{"formula": "ordered Ge₀.₇Si₀.₃", "sg": "R3m", "xc": "SCAN", "reciprocal of the direction-averaged inverse hole effective mass [m₀]": 0.089}
{"formula": "BaMgTe₄", "sg": "P2₁/c", "xc": "PBE", "reciprocal of the direction-averaged inverse hole effective mass [m₀]": 0.430, "Voigt–Reuss–Hill shear modulus [GPa]": 9.95, "Young's modulus (Voigt–Reuss–Hill average) [GPa]": 26.69}
{"formula": "SnSi₂O₆", "sg": "C2/c", "xc": "PBE", "remark": "doubtful", "reciprocal of the direction-averaged inverse hole effective mass [m₀]": 3.533}
{"formula": "Rb2Se3", "sg": "Cmc21", "case": "-2.25% uniaxial strain along [010]", "xc": "vdW-DF-C09", "remark": "doubtful", "reciprocal of the direction-averaged inverse hole effective mass [m₀]": 1.108}
{"formula": "anatase TiO2", "sg": "I41/amd", "case": "+2.4% biaxial strain in the (001) plane, other dimensions held", "xc": "PBE", "reciprocal of the direction-averaged inverse hole effective mass [m₀]": 1.482, "E(ε) − E(0) [meV per atom]": 17.34, "average in-plane normal stress (+ tensile, − compressive) [GPa]": 9.675, "experiment": "unstrained TiO2 (anatase, I41/amd): hole mass 0.8 m_e"}
{"formula": "SnSSe", "sg": "Cc", "case": "+0.8% uniaxial strain along [010]", "xc": "PBEsol", "remark": "doubtful", "reciprocal of the direction-averaged inverse hole effective mass [m₀]": 0.440}
{"formula": "SnGe₂N₄", "sg": "Imma", "xc": "r2SCAN+rVV10", "reciprocal of the direction-averaged inverse hole effective mass [m₀]": 0.707}
{"formula": "ordered Ga₀.₅Al₀.₅N", "sg": "R3m", "xc": "PW91", "reciprocal of the direction-averaged inverse hole effective mass [m₀]": 0.485}
{"formula": "ScSbSe₂Te", "sg": "R3m", "case": "+1.5% uniaxial strain along [1-100]", "xc": "PBE+D3(BJ)", "reciprocal of the direction-averaged inverse hole effective mass [m₀]": 0.466, "E(ε) − E(0) [meV per atom]": 1.189, "stress along the uniaxial loading direction (positive for tension) [GPa]": 0.989}
{"formula": "ordered Cd₀.₅Zn₀.₅Se", "sg": "Cm", "xc": "revTPSS", "reciprocal of the direction-averaged inverse hole effective mass [m₀]": 0.260}
{"formula": "Y₂GeO₅ (yttrium oxyorthogermanate)", "sg": "C2/c", "case": "+2.4% biaxial strain in the (100) plane, other dimensions held", "xc": "PBEsol", "remark": "doubtful", "reciprocal of the direction-averaged inverse hole effective mass [m₀]": 1.765}
{"formula": "hexagonal tungsten disulfide", "xc": "r2SCAN+rVV10", "reciprocal of the direction-averaged inverse hole effective mass [m₀]": 0.656, "Voigt–Reuss–Hill shear modulus [GPa]": 43.24, "Young's modulus (Voigt–Reuss–Hill average) [GPa]": 104.7, "elastic constant C11 [GPa]": 256.2, "elastic constant C12 [GPa]": 59.40, "experiment": "WS2 (P63/mmc): Young's modulus 302.4 GPa (monolayer); WS2 (single layer, P63/mmc): hole mass 0.39 m_e (monolayer, film, 300 K, parabolic fit of ARPES bands)"}